We ran HSE06@PBE on O₄SiSn in P2, no. 3 and found that its calculated smallest direct gap is 3.998 eV.

When MoO₆W in P4cc, no. 103 (biaxially strained by -0.5% in the (001) plane) is calculated with HSE06@PBE, the calculated smallest direct gap is 2.504 eV.

When Cd₅HgS₆ in Cm, no. 8 (biaxially strained by +1% in the (001) plane) is calculated with GGA-PBEsol, the calculated smallest direct gap is 0.614 eV.

We ran GGA-PBEsol on PbZnTe2 in P3m1 (remark: doubtful: the gap is so narrow that the bands may be crossed or inverted) and found that its calculated smallest direct gap is 0.520 eV.

When Ge₃N₈Si₃ in P-6, no. 174 (-2.25% biaxial (0001) strain at constant perpendicular cell length) is calculated with HSE06@PBE, the calculated smallest direct gap is 5.014 eV.

We ran HSEsol on wurtzite magnesium telluride in P6₃mc, no. 186 (biaxially strained by -1.2% in the (0001) plane) and found that its calculated smallest direct gap is 3.180 eV. Experiment gives unstrained MgTe (β, wurtzite, P63mc) a band gap of 3.49 eV (direct).

When AuCsTe in Pmma, no. 51 (biaxially strained by -3.6% in the (001) plane) is calculated with GGA-PBEsol, the calculated smallest direct gap is 1.076 eV.

When SrTiO₃ (strontium titanate) in P6₃/mmc, no. 194 is calculated with revTPSS, the calculated smallest direct gap is 1.878 eV. Experimentally, SrTiO3 (Pm-3m) has a smallest direct gap of 3.74 eV (photoelectrolysis quantum efficiency).

When Mg₅O₇Zn₂ in R-3m, no. 166 (-2.25% [11-20] uniaxial strain, lateral dimensions fixed) is calculated with optB88-vdW, the calculated smallest direct gap is 3.510 eV.

We ran B3LYP on Ag2VNbO6 in Fm-3m (on the lattice of Na2VNbO6) and found that its calculated smallest direct gap is 1.829 eV.

When a 2D sheet of BrINbO (biaxial strain ε∥ = +0.75%) is calculated with PBE0@PBE, the calculated smallest direct gap is 2.642 eV.

When C₅Si₄Sn in P3m1, no. 156 is calculated with SCAN, the calculated smallest direct gap is 2.562 eV.

When C₅HfSi₄ in Cm, no. 8 is calculated with HSE06@PBE, the calculated smallest direct gap is 2.269 eV.

We ran GGA-PBEsol on zinc-blende beryllium oxide and found that its calculated smallest direct gap is 7.417 eV. When BeO (P63mc) is measured, the band gap is 10.6 eV.

We ran r²SCAN on Ge₃Si₇ in Imm2, no. 44 (biaxially strained by +3% in the (001) plane) and found that its calculated smallest direct gap is 0.694 eV.

When Se (selenium) in P3₁21, no. 152 (biaxially strained by -0.75% in the (0001) plane) is calculated with HSE, the calculated smallest direct gap is 1.105 eV. Experimentally, unstrained Se (P3221) has a smallest direct gap of 1.95 eV (at an unstated temperature).

We ran HSE on tetragonal Ruddlesden-Popper Hf₂O₇Sr₃ and found that its calculated smallest direct gap is 5.504 eV.

We ran HSE on S₃SeSnZr in P3m1, no. 156 and found that its calculated smallest direct gap is 1.976 eV.

When ZrGeO4 in P2/c (on the lattice of ZrSiO4) is calculated with HSE06@PBE, the calculated smallest direct gap is 5.809 eV.

When In₂O₆SiZn in I4/m, no. 87 is calculated with PBE0@PBE, the calculated smallest direct gap is 2.959 eV.

We ran HSE06@PBE on In₄SSeTe₂ in Cm, no. 8 (biaxially strained by -0.75% in the (100) plane) and found that its calculated smallest direct gap is 1.039 eV.

When 3C-silicon carbide (+1% biaxial (001) strain at constant perpendicular cell length) is calculated with HSE06@PBE, the calculated smallest direct gap is 5.723 eV. Experiment gives unstrained SiC (3C, F-43m) a smallest direct gap of 6.0 eV (298 K).

When Bi2S3 in R-3m (on the lattice of Bi2Se3) is calculated with PBE0, the calculated smallest direct gap is 2.005 eV. In experiments on Bi2S3 (Pnma), the smallest direct gap is 1.7 eV (electrodeposited film).

When O₆Si₂Sn in C2, no. 5 (uniaxially strained by -1% along [100]) is calculated with PBE0@PBE, the calculated smallest direct gap is 6.042 eV.

We ran GGA-PBE on LuO₃Y in P3m1, no. 156 (biaxially strained by -1.5% in the (0001) plane) and found that its calculated smallest direct gap is 4.109 eV.

We ran HSE06+D3(BJ)-ATM on In2WO6 in P42/mnm (+1% biaxial strain in the (001) plane) and found that its calculated smallest direct gap is 2.945 eV.

When GaInO3 in P63/mmc is calculated with GGA-PBE, the calculated smallest direct gap is 1.560 eV. Experimentally, GaInO3 (β-Ga2O3 type, C2/m) has a band gap of 3.3 eV (approximate).

We ran GW (G₀W₀@PBE) on Al₄As₃Sb in P-43m, no. 215 and found that its calculated smallest direct gap is 1.262 eV.

When Al₄SSeTe₂ in P3m1, no. 156 (pressurized to 0.5 GPa) is calculated with GW (G₀W₀@PBE), the calculated smallest direct gap is 2.052 eV.

We ran HSE06@PBE on GeMg₂N₄Sn in Pc, no. 7 (biaxially strained by +2% in the (001) plane) and found that its calculated smallest direct gap is 2.557 eV.

When a 2D sheet of Ga₄S₂SeTe is calculated with GGA-PBE, the calculated smallest direct gap is 1.433 eV.

When InAlN2 in P3m1 is calculated with B3LYP, the calculated smallest direct gap is 2.416 eV. Experiment gives Al0.5In0.5N (alloy, wurtzite, P63mc) an optical gap of 2.56 eV (film, sputtered on sapphire, degenerate n-type 10^20-10^21 cm-3, Burstein-Moss shifted).